Simulation summary

Calculations on ordered K2.5Rb0.5AuBr2 [C2, monoclinic] with MACE-MPA-0 (machine-learned potential) yield a V/N of 39 A^3/atom.

Calculations on ordered CuInTe0.75Se0.25S [P1, triclinic] with DFT-PBEsol yield a mean interatomic distance between tellurium and its 4 nearest neighbouring atoms of 2.679 Å.

Calculations on Y8IrZn2 [C2/m, monoclinic] with DFT-PBEsol yield a V/N of 25 A^3/atom.

Calculations on a neutral Mo-on-Ti antisite (next to 3 Ge, 1 Mo and 2 Si) in Ti5Mo5Ge3Si3 [Cm] (32-atom cell, from the pure elements) with DFT-r2SCAN yield a defect formation enthalpy ΔHf of 1.3 eV.

Calculations on NbCo2 [P63/mmc] with DFT-PBEsol yield a mean density of states in a window of roughly ±0.4 eV centred on EF of 1.459 states/eV per atom, a spin polarisation near the Fermi level of -6.23 % and a max. atomic spin moment ms of 0.579 Bohr magnetons.

With DFT-HSE06, we obtain for SnSb3 [Pmm2, orthorhombic] a mean density of states in a window of roughly ±0.4 eV centred on EF of 0.369 states/eV per atom.

Calculations on a neutral Zn vacancy in LaAg2Zn [R-3m] (32-atom cell) with HISS yield a mean density of states in a window of roughly ±0.4 eV centred on EF of 0.526 states/eV per atom.

Calculations on Ag3SnSb [P21/m, monoclinic] with DFT-r2SCAN yield a heat of formation of 0.1 eV per atom.

Calculations on Au4InSn2Sb [Pmm2, orthorhombic] with PET-OMat-S (machine-learned potential) (remark: doubtful: the cell and its end members may not have kept one structure) yield a mixing enthalpy with respect to Pmm2 Au4In3Sb and Pmm2 Au4Sn3Sb of 0.741 meV atom⁻¹.

With PET-OMAD-S (machine-learned potential), we obtain for HfAuZn4 [Cmmm, orthorhombic] a V/N of 15 A^3/atom.

Calculations on HgSe [Pnma, orthorhombic] with HSE06+D3 yield a V/N of 29 A^3/atom. In the lab, HgSe (F-43m) shows a volume of 27.98 Å³/atom (diffraction).

Calculations on Co7Al12 [P-1, triclinic] with MS1 yield a mean density of states in a window of roughly ±0.4 eV centred on EF of 0.511 states/eV per atom.

With DFT (LDA), we obtain for the Al_Sb^0 defect (site 4 of 4) in In6AlSb7 [Imm2, orthorhombic] (relative to the pure elements, supercell of 28 atoms) (remark: doubtful: it includes the strain energy of another functional's geometry) a defect formation enthalpy ΔHf of 2.0 eV.

Calculations on SrFe2O6 [P-31m, trigonal] with DFT-PBEsol yield an elastic constant C44 of 43.52 GPa, a max. atomic spin moment ms of 2.237 Bohr magnetons, a Poisson's ratio (Voigt–Reuss–Hill average) of 0.319, a polycrystalline P-wave velocity of 6.280 km s⁻¹, a polycrystalline transverse sound velocity of 3.235 km s⁻¹ and an elastic-constant Debye temperature TD of 467.5 K.

Calculations on the Ru_Fe defect in jacobsite (MnFe2O4) (1 out of 8) with DFT-r2SCAN (remark: doubtful) yield a mean density of states in a window of roughly ±0.4 eV centred on EF of 0.353 states/eV per atom, a spin polarisation near the Fermi level of -36.87 %, a total spin moment per cell of 51.83 Bohr magnetons and a max. atomic spin moment ms of 4.203 Bohr magnetons.

Calculations on the Cu_Cd defect in ordered Mg0.25Cd0.25Zn0.5O [I-4, tetragonal] (1 out of 5) with DFT-r2SCAN yield a substitution energy of 1.6 eV.

Calculations on the (11-20) surface of CaAlAsO [P63mc] (9.7 Å film) with DFT-HSE06 yield an ionization energy of 5.1 eV.

With DFT-PBEsol, we obtain for the Ta_V^0 defect in ordered VTa0.5Nb0.5O4 [Immm, orthorhombic] (simulation box of 36 atoms) a mean density of states in a window of roughly ±0.4 eV centred on EF of 0.437 states/eV per atom, a spin polarisation near the Fermi level of 62.86 %, a total spin moment per cell of 10.47 Bohr magnetons and a max. atomic spin moment ms of 1.525 Bohr magnetons.

Calculations on SrSiS3 [Pm-3m, cubic] with DFT-PBEsol yield a mean density of states in a window of roughly ±0.4 eV centred on EF of 0.403 states/eV per atom, an arithmetic mean of the Voigt and Reuss shear moduli of 43.67 GPa, a polycrystalline Young's modulus (Hill) of 110.3 GPa, an elastic constant C11 of 137.9 GPa, an elastic constant C12 of 47.16 GPa and an elastic constant C44 of 42.57 GPa.

With PET-OMat-S (machine-learned potential), we obtain for CoPt2Ni [R-3m, rhombohedral] a V/N of 14 A^3/atom.

Calculations on a neutral Se vacancy (site 1 of 6) in Hf4SSe6Te [P3m1] (36-atom cell) with optB88-vdW yield a mean density of states in a window of roughly ±0.4 eV centred on EF of 0.316 states/eV per atom.

With DFT-PBEsol, we obtain for PdPtPTe3 [C2/m, monoclinic] a mean density of states in a window of roughly ±0.4 eV centred on EF of 0.370 states/eV per atom and a mixing enthalpy with respect to P-3m1 Pd2PTe3 and P-3m1 Pt2PTe3 of 6.120 meV atom⁻¹.

With rigid-ion Morse (force field), we obtain for Sc4GeO8 [C2/m, monoclinic] an arithmetic mean of the Voigt and Reuss shear moduli of 57.80 GPa, a polycrystalline Young's modulus (Hill) of 151.4 GPa, a Poisson's ratio (Voigt–Reuss–Hill average) of 0.310, a polycrystalline P-wave velocity of 7.484 km s⁻¹, a polycrystalline transverse sound velocity of 3.927 km s⁻¹ and an elastic-constant Debye temperature TD of 556.6 K.

Calculations on the (100) surface of GdMn2Si2 [I4/mmm] (3.9 Å film) with HSE03 yield a computed Eg of 0.0 eV.

With PBEsol+DMFT, we obtain for CuV2O6 [P-1, triclinic] a largest long-lived d-shell local moment in the paramagnetic state of 0.776 Bohr magnetons and a maximum instantaneous local moment of a d shell of 1.452 Bohr magnetons.

With optB88-vdW, we obtain for the Nb_W defect (site 3 of 3) in TaW3S4Se4 [Pm, monoclinic] (1 out of 6) a mean density of states in a window of roughly ±0.4 eV centred on EF of 0.422 states/eV per atom.

Calculations on a (010)-cut slab of Co5Pt6Cu (thickness ≈ 11 Å, indexed as {110} in the underlying tetragonal cell) with DFT-HSE06 (remark: doubtful: the cells may be in different spin or electronic states, so their differences needn't come from the stated change) yield a vacuum work function of 4.8 eV.

Calculations on a (100) slab of CaMnOS [Cmc21, orthorhombic] (t_film = 5.6 Å) with DFT-HSE06 (remark: not the ground state) yield a magnetization M of 1.2 Bohr magnetons per atom.

Calculations on Ir5Al6 [Immm] with DFT-PBEsol yield an elastic-constant Debye temperature TD of 417.0 K.

With DFT-r2SCAN, we obtain for Sb substituting for Ti (site 1 of 2) in hexagonal BaTiO3 [P63/mmc] (1 in 6) (remark: doubtful) a total spin moment per cell of 1 Bohr magnetons and a max. atomic spin moment ms of 0.410 Bohr magnetons.

With DFT-PBEsol, we obtain for a (110) slab of HfTiNbSi6 [Imm2, orthorhombic] (t_film = 4.6 Å) a vacuum work function of 4.1 eV.

Calculations on the Sr_Y defect in AlB2-type YB2 (1 out of 8) with r²SCAN+rVV10 (remark: doubtful: it includes the strain energy of another functional's geometry) yield a substitution energy of 3.0 eV.